First-principles data

compound  symmetry  case  method  result  measured
Cr3Te (chromium telluride)  #225  -  DFT (LDA)  volume per atom 12.9 Å³ per atom  -
TiTaMo2Si8 (titanium tantalum molybdenum silicide)  #21  neutral vacancy on the Mo sublattice (V_{Mo}), 24-atom host supercell, chemical potentials taken from the elemental phases  DFT (r2SCAN)  formation energy 3.06 eV  -
B2 AgSc  -  neutral vacancy on the Sc sublattice (V_{Sc}), supercell of 32 atoms, under scandium-rich conditions  MACE-MPA-0 (machine-learned potential)  formation energy 1.85 eV  -
MgZn2O3  Cm  -  hybrid DFT (HSE06)  calculated band-gap energy 3.11 eV  MgZn2O3 (alloy, P63mc): band gap 3.99 eV (film, optical transmission)